Simulation summary

cubic FeGaGe (F-43m, cubic) | SevenNet-l3i5 (machine-learned potential) | volume: 15 Å³/atom
CdInSbS (R3m) | PBEsol | volume: 30 Å³/atom
V6Mo3MnCr2 (Cmmm), -1.2% uniaxial strain along [010] | PET-OMat-S (machine-learned potential) | volume: 13 Å³/atom
L21 InNi2Ti | HSE06 | volume: 14 Å³/atom
hexagonal AgAuK2Te2 (P-6m2, hexagonal) | MACE-MPA-0 (machine-learned potential) | volume: 33 Å³/atom
tetragonal AuMgP (P4/nmm, tetragonal) | PBEsol | volume: 18 Å³/atom
orthorhombic Ba6S3Se5Zr (Fmm2, orthorhombic) | r2SCAN | volume: 36 Å³/atom
GeSn6C (P3m1), -1.2% biaxial strain in the (0001) plane | r2SCAN | volume: 28 Å³/atom
BaCaN12 (Pm) | HSE06 | volume: 15 Å³/atom
tetragonal AlGeTa4 (I422, tetragonal) | SCAN+rVV10 | volume: 16 Å³/atom
orthorhombic I2IrO (Immm, orthorhombic) | rVV10 | volume: 25 Å³/atom
tetragonal SbScY (P4/nmm, tetragonal) | LDA | volume: 24 Å³/atom
D022 Pt3Ta (I4/mmm, tetragonal) | SCAN+rVV10 | volume: 15 Å³/atom; vs measured: Pt3Ta (Pmmn): volume 15.39 Å³/atom (diffraction)
hexagonal Cu2PtZn3Zr3 (P-62m, hexagonal) | TM | volume: 16 Å³/atom
trigonal OSc6 (P-31m, trigonal), -3% uniaxial strain along [0001] | SevenNet-l3i5 (machine-learned potential) | volume: 20 Å³/atom
triclinic AlAs4Ga3Mg4O4 (P1, triclinic) | HSE06 | volume: 17 Å³/atom